Computed values

| Compound | Symmetry | System | Theory | Lattice parameter a [Å] | Cell parameter along the c axis [Å] | Calculated density [g/cc] | avg. NN distance r$_{NN}$ [Å] | Shortest center-to-vertex distance in the Pt coordination polyhedron [Å] | Maximum first-shell bond length around platinum [Å] | measured |
|---|---|---|---|---|---|---|---|---|---|---|
| hexagonal Pt$_5$La | No. 191 | ε_[1-100] = +0.8%, uniaxial | r²SCAN | 5.449 | 4.400 | 16.45 | 2.772 | 2.700 | 2.725 | unstrained Pt5La (P6/mmm): a = 5.393, c = 4.381 Å (polycrystal, X-ray diffraction) |